Calculated properties

PBEsol0 predicts that cubic HfNiGe in F-43m has a calculated minimum direct band gap of 2.334 eV.
SCAN gives layered perovskite K2MgF4 a calculated minimum direct band gap of 7.607 eV.
PBE0 predicts that MgBe2N2 in P-3m1 (+1% uniaxial strain along [0001], other dimensions held) has a calculated minimum direct band gap of 6.964 eV.
PBE0@PBE gives diamond (carbon) (at 12 GPa) a calculated minimum direct band gap of 7.717 eV. In the lab, C (diamond, Fd-3m) at ambient pressure shows a smallest direct gap of 7.3 eV.
LDA predicts that hexagonal diamond elemental silicon has a calculated minimum direct band gap of 0.985 eV. Experimentally, Si (Fd-3m) has a smallest direct gap of 3.5 eV (approximate value).
r²SCAN predicts that rhombohedral sodium azide (at 10 GPa) has a calculated minimum direct band gap of 4.491 eV.
PBE+SOC gives B1 magnesium selenide a calculated minimum direct band gap of 2.468 eV. Measurements on MgSe (zinc blende, F-43m) find a band gap of 4.05 eV (300 K).
HSE06@PBE predicts that NaNCO in R3m (at 4 GPa) has a calculated minimum direct band gap of 6.283 eV.
HSE06@PBE gives tetragonal HgZn2SSe2 in I-4m2 a calculated minimum direct band gap of 1.406 eV.
r²SCAN+D3(BJ) predicts that cubic trilithium bismuthide has a calculated minimum direct band gap of 1.747 eV.
HSE06@PBE gives B1 rubidium hydride a calculated minimum direct band gap of 3.825 eV. Experiment gives it a band gap of 4.91 eV (powder, optical transmission).
HSE03 predicts that Al3PAs2 in P3m1 has a calculated minimum direct band gap of 2.813 eV.
PBE0@PBE gives cubic HgF2 (mercury difluoride) in Fm-3m (at 3 GPa) a calculated minimum direct band gap of 3.727 eV.
HSE03 gives ZB gallium monoarsenide (-1.2% biaxial strain in the (001) plane) a calculated minimum direct band gap of 1.303 eV. In experiments on unstrained GaAs (F-43m), the band gap is 1.42 eV (298 K, direct).
HSE06@PBE gives antifluorite Na2Se in Fm-3m a calculated minimum direct band gap of 2.933 eV.
HSE06@PBE predicts that vacancy-ordered double perovskite caesium hexachlorogermanate in Fm-3m (on the lattice of Cs2SnCl6) has a calculated minimum direct band gap of 3.573 eV.
GGA-PBEsol gives rutile GeO2 in P42/mnm (+0.5% biaxial strain in the (001) plane) a calculated minimum direct band gap of 1.530 eV. Measurements on unstrained GeO2 (rutile, P42/mnm) find a band gap of 4.68 eV.
HSE06 gives trigonal CaGaSiH in P3m1 (-1.5% biaxial strain in the (0001) plane) a calculated minimum direct band gap of 1.983 eV.
GLLB-SC gives delafossite ScCuO2 in R-3m (at 7.5 GPa) a calculated minimum direct band gap of 4.769 eV. Measurements on ScCuO2 (3-layer polytype, R-3m) at ambient pressure find an optical gap of 3.88 eV (powder, UV-vis absorption spectra).
PBE0@PBE predicts that BeCdSSe in P3m1 (-1.5% biaxial strain in the (0001) plane) has a calculated minimum direct band gap of 2.487 eV.
HSE06 predicts that rock-salt PbSe in Fm-3m (+3.6% uniaxial strain along [001]) has a calculated minimum direct band gap of 0.792 eV. Experimentally, unstrained PbSe (rocksalt, Fm-3m) has a smallest direct gap of 0.29 eV (300 K, direct).
GGA-PBEsol gives monoclinic SiO2 (silicon(IV) oxide) in Cc a calculated minimum direct band gap of 5.602 eV. Experimentally, SiO2 (P42/mnm) has an optical gap of 8.75 eV (single crystal, 290 K, optical absorption threshold).
GW (G0W0 from LDA) gives zinc-blende AlP in F-43m (+2.4% shear strain between [110] and [001]) a calculated minimum direct band gap of 3.855 eV. Experiment gives unstrained AlP (zincblende, F-43m) a smallest direct gap of 3.62 eV (300 K, excitonic gap, photoluminescence).
GGA-PBEsol predicts that SrAgTeF in P4/nmm (on the lattice of BaAgTeF) has a calculated minimum direct band gap of 1.048 eV.